Computed values

Calculations on Ca4As7P (space group Cm, #8) with r2SCAN yield a density of 4.355 g/cm^3, a mean nearest-neighbour distance of 2.652 angstrom, an a-axis length of 8.797 angstrom, a b lattice parameter of 7.455 angstrom, a lattice constant c of 8.896 angstrom and a cell angle beta (conventional cell) of 110.7 deg.

Calculations on RbKGe2H6 (space group Pm, #6) with HSE06 yield a density of 2.484 g/cm^3, a mean nearest-neighbour distance of 1.876 angstrom, an a-axis length of 4.920 angstrom, a b lattice parameter of 5.570 angstrom, a lattice constant c of 7.166 angstrom and a cell angle beta (conventional cell) of 110.1 deg.

With PBEsol, we obtain for CaRu2S6 (space group P-31m, #162) a density of 4.528 g/cm^3, a mean nearest-neighbour distance of 2.367 angstrom, an a-axis length of 6.425 angstrom, a lattice constant c of 4.458 angstrom and a S–neighbour distance averaged over the 2 closest atoms of 2.332 angstrom.

Calculations on Ba6ScPbO2 (space group Fm-3m) with r2SCAN yield a density of 5.454 g/cm^3, a mean nearest-neighbour distance of 2.992 angstrom, an a-axis length of 11.05 angstrom, a Sc–neighbour distance averaged over the 12 closest atoms of 3.907 angstrom and a Pb–neighbour distance averaged over the 12 closest atoms of 3.907 angstrom.

Calculations on PtCo3Ge4 (space group Pm) with r2SCAN yield a density of 10.00 g/cm^3, a mean nearest-neighbour distance of 2.355 angstrom, an a-axis length of 5.341 angstrom, a b lattice parameter of 3.370 angstrom, a lattice constant c of 6.110 angstrom and a cell angle beta (conventional cell) of 90.41 deg.

With r2SCAN, we obtain for Mg2CdY3PtCu2 (space group Amm2, #38) a density of 6.479 g/cm^3, a mean nearest-neighbour distance of 2.824 angstrom, an a-axis length of 4.103 angstrom, a b lattice parameter of 12.66 angstrom, a lattice constant c of 7.398 angstrom and a Mg–neighbour distance averaged over the 12 closest atoms of 3.102 angstrom.

With r2SCAN, we obtain for SrAs3 (space group C2/m, #12) a density of 5.082 g/cm^3, a mean nearest-neighbour distance of 2.621 angstrom, an a-axis length of 9.660 angstrom, a b lattice parameter of 7.721 angstrom, a lattice constant c of 5.937 angstrom and a cell angle beta (conventional cell) of 112.8 deg. As measured, SrAs3 (C2/m) has a = 9.6, b = 7.65, c = 5.86 Å (295 K, powder X-ray diffraction, on the paper's own axes).

With r2SCAN, we obtain for LuTaN2O (space group Fmmm, #69) a density of 11.02 g/cm^3, a mean nearest-neighbour distance of 2.094 angstrom, an a-axis length of 7.666 angstrom, a b lattice parameter of 7.734 angstrom, a lattice constant c of 8.133 angstrom and a Lu–neighbour distance averaged over the 8 closest atoms of 2.561 angstrom.

With PBEsol, we obtain for Li4Mg4Bi3As (space group P-43m, #215) a density of 4.781 g/cm^3, a mean nearest-neighbour distance of 2.791 angstrom, an a-axis length of 6.598 angstrom, an As–neighbour distance averaged over the 8 closest atoms of 2.767 angstrom and a Bi–neighbour distance averaged over the 8 closest atoms of 2.888 angstrom.

Calculations on BaSrInGaO5 (space group Cm) with PBEsol yield a density of 5.985 g/cm^3, a mean nearest-neighbour distance of 2.091 angstrom, an a-axis length of 8.418 angstrom, a b lattice parameter of 15.33 angstrom, a lattice constant c of 5.834 angstrom and a cell angle beta (conventional cell) of 133.8 deg.

With r2SCAN, we obtain for HfZr3Si8 (space group Cm, #8) a density of 5.639 g/cm^3, a mean nearest-neighbour distance of 2.564 angstrom, an a-axis length of 7.361 angstrom, a b lattice parameter of 7.323 angstrom, a lattice constant c of 7.621 angstrom and a cell angle beta (conventional cell) of 104.0 deg.

With r2SCAN, we obtain for V2AlFe5 (space group C222, #21) (remark: doubtful) a density of 6.852 g/cm^3, a mean nearest-neighbour distance of 2.466 angstrom, an a-axis length of 4.946 angstrom, a b lattice parameter of 8.090 angstrom, a lattice constant c of 4.943 angstrom and an Al–neighbour distance averaged over the 12 closest atoms of 2.611 angstrom.

With HSE06, we obtain for Ba5Se2S2Te (space group Immm, #71) a density of 4.724 g/cm^3, a mean nearest-neighbour distance of 3.251 angstrom, an a-axis length of 4.673 angstrom, a b lattice parameter of 6.659 angstrom, a lattice constant c of 23.41 angstrom and a Se–neighbour distance averaged over the 6 closest atoms of 3.307 angstrom.

Calculations on Sr2CdBi2 (space group Cmc21, #36) with HSE06 yield a density of 6.553 g/cm^3, a mean nearest-neighbour distance of 3.137 angstrom, an a-axis length of 4.885 angstrom, a b lattice parameter of 18.27 angstrom, a lattice constant c of 8.013 angstrom and a Bi–neighbour distance averaged over the 2 closest atoms of 3.022 angstrom.

Calculations on Rh21NiPt2 (space group Immm, #71) with r2SCAN yield a density of 13.13 g/cm^3, a mean nearest-neighbour distance of 2.668 angstrom, an a-axis length of 5.383 angstrom, a b lattice parameter of 7.599 angstrom, a lattice constant c of 16.14 angstrom and a Pt–neighbour distance averaged over the 12 closest atoms of 2.705 angstrom.

With HSE06, we obtain for Ga2Al3Sb2P3 (space group Cm) a density of 3.936 g/cm^3, a mean nearest-neighbour distance of 2.422 angstrom, an a-axis length of 13.45 angstrom, a b lattice parameter of 4.054 angstrom, a lattice constant c of 9.909 angstrom and a cell angle beta (conventional cell) of 119.6 deg.

With HSE06, we obtain for CsAuS2 (space group P4/mbm, #127) a density of 5.445 g/cm^3, a mean nearest-neighbour distance of 2.666 angstrom, an a-axis length of 8.189 angstrom, a lattice constant c of 3.583 angstrom and a Cs–neighbour distance averaged over the 14 closest atoms of 3.776 angstrom.

With r2SCAN, we obtain for Pb4Sn4S2Te3Se3 (space group P2/m, #10) a density of 6.964 g/cm^3, a mean nearest-neighbour distance of 3.039 angstrom, an a-axis length of 7.571 angstrom, a b lattice parameter of 4.376 angstrom, a lattice constant c of 14.52 angstrom and a cell angle beta (conventional cell) of 99.86 deg.

Calculations on Ta3WN4 (space group C2) with r2SCAN yield a density of 15.29 g/cm^3, a mean nearest-neighbour distance of 2.189 angstrom, an a-axis length of 4.086 angstrom, a b lattice parameter of 10.18 angstrom, a lattice constant c of 4.085 angstrom and a cell angle beta (conventional cell) of 90.02 deg.

Calculations on Fe4Pt5 (space group I4/mmm) with r2SCAN yield a density of 15.57 g/cm^3 and a Pt–neighbour distance averaged over the 12 closest atoms of 2.727 angstrom.

With HSE06, we obtain for Na2Li2MgZnTe4 (space group Cm, #8) a density of 4.010 g/cm^3, a mean nearest-neighbour distance of 2.797 angstrom, an a-axis length of 17.21 angstrom, a b lattice parameter of 4.533 angstrom, a lattice constant c of 7.870 angstrom and a cell angle beta (conventional cell) of 117.1 deg.

Calculations on MgCd3HgSeTe4 (space group Cm, #8) with HSE06 yield a density of 5.669 g/cm^3, a mean nearest-neighbour distance of 2.754 angstrom, an a-axis length of 23.76 angstrom, a b lattice parameter of 4.578 angstrom, a lattice constant c of 6.444 angstrom and a cell angle beta (conventional cell) of 105.7 deg.

Calculations on CdHg3SeS3 (space group R3m, #160) with r2SCAN yield a density of 6.880 g/cm^3, a mean nearest-neighbour distance of 2.572 angstrom, an a-axis length of 8.465 angstrom, a lattice constant c of 10.38 angstrom, a Se–neighbour distance averaged over the 4 closest atoms of 2.654 angstrom and a S–neighbour distance averaged over the 4 closest atoms of 2.573 angstrom.

Calculations on PbCd4Te5 (space group I4/m, #87) with r2SCAN yield a density of 7.304 g/cm^3, a mean nearest-neighbour distance of 3.011 angstrom, an a-axis length of 9.698 angstrom, a lattice constant c of 6.260 angstrom and a Cd–neighbour distance averaged over the 6 closest atoms of 3.069 angstrom.